According to PET-OMAD-S (machine-learned potential), monoclinic tungsten trioxide (P2₁/c, No. 14) has a volume of 13.8 Å³ per atom. Measurements on WO3 (P21/c) find a volume of 13.22 Å³/atom (diffraction).
According to MACE-MPA-0 (machine-learned potential), MnCuZnAl (P4mm, No. 99) has a volume of 13.2 Å³ per atom.